compound  space group  system  expt.  theory  remark  result
AuMnS2  P2/c  -  -  HSE06 hybrid DFT  -  largest spin moment on one atom 2.134 μB
ZrZnCu₂S₄  Pmn2₁  -  -  HSE06 hybrid DFT  -  calculated band gap 2.38 eV
Nb₅CN₄  R-3m  at 5 GPa  -  r2SCAN meta-GGA  -  volume 10.7 Å³/atom
LaNaK₂F₆  I4/m  -  -  r2SCAN meta-GGA  -  volume 17.5 Å³/atom
Pb₂Sr₃Ba₃SbGe₃  C2  -2% biaxial strain in the (010) plane  -  WC  -  calculated band gap 0.00 eV
Ba2ZnUO6  Fm-3m  -  -  GGA-PBEsol  -  calculated band gap 1.74 eV
wurtzite beryllia  P6₃mc  -1.2% uniaxial strain along [1-100]  -  r2SCAN meta-GGA  -  mean electron mass 0.59 m_e
HfGeN₂O  Cc  -  -  TASK  doubtful  hole mass (harmonic mean over directions) 3.011 m_e
RuPd3Ge2Si2  P4mm  -0.75% biaxial strain in the (001) plane  -  MACE-MPA-0 (machine-learned potential)  -  energy relative to the unstrained cell 0.964 meV/atom; mean in-plane stress, positive in tension -1.410 GPa
SnI3  R-3  -  -  GW (G0W0 from r2SCAN)  -  calculated smallest direct gap 3.725 eV
TiPSe  Immm  -  -  PET-OMat-S (machine-learned potential)  -  volume 16.8 Å³/atom
LuMoFe  Imma  -  -  SevenNet-0 (machine-learned potential)  -  shear modulus (Hill average) 29.80 GPa; Young's modulus (Hill average) 82.76 GPa; Poisson's ratio (Hill average) 0.389; longitudinal speed of sound in a polycrystal 3.989 km/s; transverse speed of sound in a polycrystal 1.703 km/s; elastic Debye temperature 220.3 K
PtNiF₆  R-3  -  -  HSE06 hybrid DFT  doubtful  mean electron mass 2.32 m_e
NbZr2TiN2  Amm2  -  -  GGA-PBEsol  -  energy of formation -1.32 eV/atom
Ga₃Y₅  P6₃/mcm  -  Ga3Y5 (P4/ncc): volume = 25.85 Å³/atom (diffraction)  GGA-PBEsol  -  volume 25.3 Å³/atom
Cr₇Ge  Pm-3  -  -  GGA-PBEsol  -  energy of formation -0.01 eV/atom